With DFT (r2SCAN), we obtain for Ta33Ni7Si8 [I422] a V/N of 16.0 Å³/atom.
With r²SCAN+rVV10, we obtain for rhombohedral BaRa4O5 [R-3m, rhombohedral] a V/N of 22.0 Å³/atom.
With DFT (r2SCAN), we obtain for tetragonal AlReGe [P4/nmm, tetragonal] a V/N of 14.3 Å³/atom.
With r²SCAN+U, we obtain for monoclinic Al2FeO4 [Pm, monoclinic] a V/N of 9.7 Å³/atom. Measurements on Al2FeO4 (Fd-3m) find a volume of 9.69 Å³/atom (diffraction).